DFT results

Task: estimate the HSEsol result for intermetallic HfSc3Ni2 (Fmm2, #42) (remark: without LO-TO splitting).
Answer: top zone-centre optical mode 227 1/cm

Task: estimate the HISS result for the strontium zinc indium silicide SrZnInSi2 (Imm2, #44).
Answer: calculated bandgap 0.00 eV

Q: What does PBEsol give for YScAl2N4 (C2/m) (+2.4% biaxial strain in the (010) plane)?
A: The lowest zone-center optical phonon frequency (negative if imaginary) is 161.7 1/cm, the average high-frequency dielectric constant is 8.206 and the n_avg (long-wavelength limit, mean over directions) is 2.865.

Q: What does PBEsol0+SOC give for Ga2AsP (Cmmm, #65)?
A: The average volume per atom is 22.2 Å^3/atom.

Q: What does MS2 give for Cu2CdSiS2TeSe (P1, #1) (remark: doubtful: it includes the strain energy of another functional's geometry)?
A: The E_form is -0.33 eV/atom.

Task: estimate the PBEsol result for WPt5Al4 (P4/mmm) (remark: without LO-TO splitting).
Answer: top zone-centre optical mode 352 1/cm

Q: What does TASK give for Ba2CuNiO4 (C2/m) (-3% biaxial strain in the (001) plane, other dimensions held)?
A: The highest spin moment of any atom is 0.516 μ_B.

Q: What does HSE06 give for Ti6HfAl (P-6m2) (+1% biaxial strain in the (0001) plane, other dimensions held) (remark: without LO-TO splitting)?
A: The top zone-centre optical mode is 273 1/cm.

Task: estimate the LDA result for Ti2AlN (P63/mmc).
Answer: density of states N(E) averaged over approximately E_F ± 0.2 eV 0.456 states/eV per atom

Q: What does HSE06 give for fct CoPt (remark: doubtful: the cell isn't fully relaxed)?
A: The net spin moment is 1.34 μB per atom.
As measured, it has a net moment of 1.2 μB/atom.

Q: What does HSE06 give for the aluminum sulfide Al2S3 (Cc, #9)?
A: The calculated bandgap is 4.03 eV.
In the lab, Al2S3 (wurtzite) shows a band gap of 4.1 eV (298 K).

Q: What does N12 give for intermetallic Pt7Au (Fm-3m, #225)?
A: The bulk elastic modulus is 248 GPa.